Calculated properties

At the DFT (r2SCAN) level, orthorhombic Au8Nb3Ta [Immm] shows a formation energy of -0.14 eV per atom.

At the DFT (PBEsol) level, the (010) face of monoclinic Ni2WTiSi2 [P2_1/m] (9.0 Å thick layer) shows a work function of 4.72 eV.

According to DFT (PBEsol), hexagonal InMg3 [P6_3/mmc] has a formation energy of -0.10 eV per atom.

At the PET-OMat-S (machine-learned potential) level, orthorhombic PtNiRh6 [Cmmm] shows a formation energy of 0.01 eV per atom.

At the PBEsol+DMFT level, the (001) face of orthorhombic FeCa3N3 [Cmcm] (9.9 Å thick layer) shows a largest lasting moment of a d shell in the paramagnet of 2.713 μB and a largest instantaneous moment of a d shell of 2.978 μB.

According to DFT (PBEsol), the (10-10) surface of Zn3Se2Te [P63mc] (3.5 Å film) has a theoretical band gap of 1.88 eV.

At the r2SCAN+D4 level, V_Mg⁰ (site 1 of 3) in rhombohedral Ga2Mg3O6 [R3m] (cell size N_atoms = 33) shows a net spin moment of the cell of 2 μB and a largest spin moment on one atom of 0.659 μB.

Experimentally, LaSb2 (Cmce) has a formation enthalpy of -276 kJ/mol (300 K, direct-reaction isoperibol calorimetry). According to DFT (r2SCAN), monoclinic LaSb2 [P2_1/c] (remark: doubtful: it includes the strain energy of another functional's geometry) has a formation energy of -1.01 eV per atom.

According to optB88-vdW, Sc_Zr in cubic Zn3Zr [Pm-3m] (1 out of 8) has a density of states within about 0.4 eV of the Fermi level of 0.667 states/eV per atom.

According to TASK, a (111) film of Nb (about 11 Å thick) has a density of states within about 0.2 eV of the Fermi level of 0.605 states/eV per atom.

According to DFT (r2SCAN), tetragonal Ba3O2 [I4_1md] has a formation energy of -2.20 eV per atom.

According to DFT (PBEsol), Y3Rh2Au3 [P-62m] has a lowest optical phonon at the zone centre (negative if imaginary) of 68.04 cm⁻¹.